According to MACE-MPA-0 (machine-learned potential), Co4RhNb [F-43m] has an average volume per atom of 12.5 Å³ per atom.
According to DFT-HSE06, ZnAg2Sr [R3m] has an average volume per atom of 25.3 Å³ per atom.
According to r²SCAN+rVV10, In4PdNi3 [Im-3m] has an average volume per atom of 15.6 Å³ per atom.
At the DFT-PBEsol level, GaInN2 [P-4m2] (at a pressure of 20 GPa) shows an average volume per atom of 12.0 Å³ per atom.
According to DFT-PBEsol, V3Ba2O9 [P2_1] (+1% isotropic strain within the (001) plane) has an average volume per atom of 14.9 Å³ per atom. As measured, unstrained V3Ba2O9 (P21) has a volume of 14.70 Å³/atom (diffraction).
At the DFT-r2SCAN level, Al2Ga3In3Sb8 [R3m] shows an average volume per atom of 31.3 Å³ per atom.
At the HSEsol level, Ni2TaSi2 [I4/mmm] shows an average volume per atom of 12.3 Å³ per atom.
At the OFR2 level, L12 Ni3Sn [Pm-3m] shows an average volume per atom of 12.4 Å³ per atom. As measured, it has a volume of 13.03 Å³/atom (diffraction).
At the PET-OMat-S+D3(BJ) (machine-learned potential) level, Hf3Se5Te [R3] shows an average volume per atom of 25.2 Å³ per atom.
At the DFT-r2SCAN level, PbSn2Si5 [Cm] shows an average volume per atom of 25.7 Å³ per atom.
At the DFT-r2SCAN level, AlY3N4 [R3m] shows an average volume per atom of 16.3 Å³ per atom.
At the PET-MAD-S 1.6+D3(BJ) (machine-learned potential) level, YBaO2Cl [P4mm] shows an average volume per atom of 22.9 Å³ per atom.